{"compound": "VIr3", "space_group": "Pm-3m", "method": "DFT (PBEsol)", "density of states N(E) averaged over approximately E_F ± 0.2 eV [states/eV per atom]": 0.567, "Fermi velocity averaged over the Fermi surface [10⁵ m/s]": 4.678}
{"compound": "tetragonal Ca2Cr2O5", "space_group": "P4/mmm", "system": "cell parameters taken from Ca2Ti2O5", "method": "OFR2", "density of states N(E) averaged over approximately E_F ± 0.2 eV [states/eV per atom]": 0.521, "degree of spin polarisation around E_F [%]": 99.51, "max. atomic spin moment m_s [μB]": 2.700}
{"compound": "tetragonal Ag4Al3", "space_group": "I4mm", "system": "+2.4% biaxial (001) strain at constant perpendicular cell length", "method": "AM05", "remark": "doubtful", "density of states N(E) averaged over approximately E_F ± 0.2 eV [states/eV per atom]": 0.406}
{"compound": "tetragonal HgSnBi", "space_group": "I4mm", "system": "cell parameters taken from InSnBi", "method": "mBEEF", "density of states N(E) averaged over approximately E_F ± 0.2 eV [states/eV per atom]": 0.528, "Fermi velocity averaged over the Fermi surface [10⁵ m/s]": 9.472}
{"compound": "tetragonal Sc5Pt4Sn", "space_group": "P4/mmm", "system": "under uniaxial strain of +1.6% in the [100] direction", "method": "LDA (VWN)", "density of states N(E) averaged over approximately E_F ± 0.2 eV [states/eV per atom]": 0.675}
{"compound": "tetragonal VMnAl2", "space_group": "P4/mmm", "system": "+3% biaxial (001) strain at constant perpendicular cell length", "method": "hybrid DFT (HSE06)", "density of states N(E) averaged over approximately E_F ± 0.2 eV [states/eV per atom]": 0.419, "degree of spin polarisation around E_F [%]": -61.55, "max. atomic spin moment m_s [μB]": 3.462}
{"compound": "Pd2MnGa", "space_group": "Fm-3m", "method": "DFT (r2SCAN)", "density of states N(E) averaged over approximately E_F ± 0.2 eV [states/eV per atom]": 0.429, "Fermi velocity averaged over the Fermi surface [10⁵ m/s]": 7.731, "degree of spin polarisation around E_F [%]": -18.36, "max. atomic spin moment m_s [μB]": 4.100}
{"compound": "Ta5Pd2", "space_group": "I4/mmm", "system": "+2.4% uniaxial strain along [100]", "method": "DFT (r2SCAN)", "density of states N(E) averaged over approximately E_F ± 0.2 eV [states/eV per atom]": 0.822, "uniaxial stress (tension positive) [GPa]": 3.391}
{"compound": "orthorhombic MoCr2C", "space_group": "Cmcm", "method": "DFT (r2SCAN)", "density of states N(E) averaged over approximately E_F ± 0.2 eV [states/eV per atom]": 0.701}
{"compound": "rhombohedral CoRhF6", "space_group": "R-3", "method": "DFT (PBEsol)", "density of states N(E) averaged over approximately E_F ± 0.2 eV [states/eV per atom]": 0.658, "degree of spin polarisation around E_F [%]": -95.63, "max. atomic spin moment m_s [μB]": 2.781}
{"compound": "orthorhombic Zr2Co2Ni", "space_group": "Immm", "system": "ε_biax = +0.8% in the (001) plane", "method": "TM", "density of states N(E) averaged over approximately E_F ± 0.2 eV [states/eV per atom]": 1.155}
{"compound": "Ba2NiAg3Si2", "space_group": "P3m1", "system": "at 4 GPa", "method": "r²SCAN-L", "density of states N(E) averaged over approximately E_F ± 0.2 eV [states/eV per atom]": 0.436}
{"compound": "B2 iron monoaluminide", "system": "ε = +2% along [110], all other strain components zero", "method": "DFT-LDA", "density of states N(E) averaged over approximately E_F ± 0.2 eV [states/eV per atom]": 1.159, "Fermi velocity averaged over the Fermi surface [10⁵ m/s]": 3.040, "degree of spin polarisation around E_F [%]": -67.77, "max. atomic spin moment m_s [μB]": 0.675, "lab value": "unstrained FeAl (Pm-3m): ordered moment 0 μB (for Fe)"}
{"compound": "TaW5Mo4", "space_group": "P4/mmm", "system": "+3% biaxial strain in the (001) plane, other dimensions held", "method": "DFT (PBEsol)", "remark": "doubtful", "density of states N(E) averaged over approximately E_F ± 0.2 eV [states/eV per atom]": 0.561}
{"compound": "tetragonal Al3N2As", "space_group": "I-4m2", "method": "DFT-LDA", "density of states N(E) averaged over approximately E_F ± 0.2 eV [states/eV per atom]": 0.075}
{"compound": "cubic NbV4Rh", "space_group": "F-43m", "system": "under uniaxial strain of +1.5% in the [001] direction", "method": "DFT-LDA", "density of states N(E) averaged over approximately E_F ± 0.2 eV [states/eV per atom]": 1.239, "strain energy [meV per atom]": 1.702, "uniaxial stress (tension positive) [GPa]": 2.648}
{"compound": "monoclinic CuHgF5", "space_group": "C2/m", "method": "DFT (PBEsol)", "density of states N(E) averaged over approximately E_F ± 0.2 eV [states/eV per atom]": 0.254, "degree of spin polarisation around E_F [%]": 27.73, "max. atomic spin moment m_s [μB]": 0.605}
{"compound": "monoclinic Hf2TaS2Se4", "space_group": "Cm", "method": "DFT-LDA", "density of states N(E) averaged over approximately E_F ± 0.2 eV [states/eV per atom]": 0.314}
{"compound": "D019 Fe3Ge", "space_group": "P63/mmc", "system": "ε_biax = -2.4% in the (0001) plane", "method": "DFT (PBEsol)", "density of states N(E) averaged over approximately E_F ± 0.2 eV [states/eV per atom]": 0.869, "degree of spin polarisation around E_F [%]": -14.40, "max. atomic spin moment m_s [μB]": 2.022, "magnetocrystalline anisotropy per atom (positive favours an easy axis over an easy plane) [meV per atom]": 0.036, "uniaxial magnetocrystalline anisotropy constant K_u (positive for easy axis) [MJ/m³]": 0.514, "m_L (most magnetic element) [μB]": 0.047, "lab value": "unstrained Fe3Ge (hexagonal kagome, Mn3Sn type, P63/mmc): ordered moment 2 μB (for Fe)"}
{"compound": "monoclinic CrIr2", "space_group": "C2/m", "method": "hybrid DFT (HSE06)", "density of states N(E) averaged over approximately E_F ± 0.2 eV [states/eV per atom]": 0.655}
{"compound": "hexagonal Hf3IrAu2Al3", "space_group": "P-62m", "method": "hybrid DFT (HSE06)", "density of states N(E) averaged over approximately E_F ± 0.2 eV [states/eV per atom]": 0.326}
{"compound": "PtAg2CuIn2", "space_group": "P3m1", "method": "DFT-LDA", "density of states N(E) averaged over approximately E_F ± 0.2 eV [states/eV per atom]": 0.254}
{"compound": "monoclinic InGa2AlP2N2", "space_group": "P2", "system": "under uniaxial strain of -2% in the [010] direction", "method": "AM05", "density of states N(E) averaged over approximately E_F ± 0.2 eV [states/eV per atom]": 0.055}
{"compound": "orthorhombic La4RuAu3", "space_group": "Pmm2", "method": "TM", "density of states N(E) averaged over approximately E_F ± 0.2 eV [states/eV per atom]": 0.732}
{"compound": "L12 FePt3", "space_group": "Pm-3m", "system": "under 2.5 GPa pressure", "method": "DFT (r2SCAN)", "remark": "not the ground state", "density of states N(E) averaged over approximately E_F ± 0.2 eV [states/eV per atom]": 0.752, "Fermi velocity averaged over the Fermi surface [10⁵ m/s]": 4.218, "degree of spin polarisation around E_F [%]": -26.33, "max. atomic spin moment m_s [μB]": 3.500, "lab value": "FePt3 (Cu3Au type, Pm-3m) at ambient pressure: ordered moment 3.3 μB (for Fe, atomically ordered, neutron diffraction)"}
{"compound": "orthorhombic Co2Se", "space_group": "Cmcm", "method": "rev-vdW-DF2", "density of states N(E) averaged over approximately E_F ± 0.2 eV [states/eV per atom]": 0.876, "degree of spin polarisation around E_F [%]": 17.38, "max. atomic spin moment m_s [μB]": 1.162, "magnetocrystalline anisotropy per atom (positive favours an easy axis over an easy plane) [meV per atom]": 0.179, "uniaxial magnetocrystalline anisotropy constant K_u (positive for easy axis) [MJ/m³]": 1.886, "m_L (most magnetic element) [μB]": 0.045}
{"compound": "trigonal Pd4CuIn5", "space_group": "P3m1", "method": "DFT (r2SCAN)", "density of states N(E) averaged over approximately E_F ± 0.2 eV [states/eV per atom]": 0.415}
{"compound": "orthorhombic Ni3Co2", "space_group": "Cmmm", "system": "cell parameters taken from Rh3Co2", "method": "DFT (PBEsol)", "density of states N(E) averaged over approximately E_F ± 0.2 eV [states/eV per atom]": 1.446, "degree of spin polarisation around E_F [%]": -76.04, "G_H [GPa]": 37.36, "VRH-averaged elastic modulus E [GPa]": 98.26, "max. atomic spin moment m_s [μB]": 1.861, "VRH Poisson's ratio": 0.315, "lab value": "Co0.4Ni0.6 (alloy, Fm-3m): Young's modulus 199.07 GPa (film, electrodeposited)"}
{"compound": "B2 PtAl", "space_group": "Pm-3m", "method": "mBEEF", "density of states N(E) averaged over approximately E_F ± 0.2 eV [states/eV per atom]": 0.318, "Fermi velocity averaged over the Fermi surface [10⁵ m/s]": 9.777}
{"compound": "hexagonal Ti2ScN", "space_group": "P63/mmc", "method": "rMS-RPBEl", "density of states N(E) averaged over approximately E_F ± 0.2 eV [states/eV per atom]": 1.046}
{"compound": "L10 AuCu", "system": "ε_biax = -3% in the (100) plane", "method": "DFT (r2SCAN)", "density of states N(E) averaged over approximately E_F ± 0.2 eV [states/eV per atom]": 0.264, "Fermi velocity averaged over the Fermi surface [10⁵ m/s]": 11.94, "mean in-plane stress σ_∥ (positive = tensile) [GPa]": -1.380}
{"compound": "Sc3GeN", "space_group": "Pm-3m", "system": "at 6 GPa", "method": "DFT-LDA", "density of states N(E) averaged over approximately E_F ± 0.2 eV [states/eV per atom]": 0.512}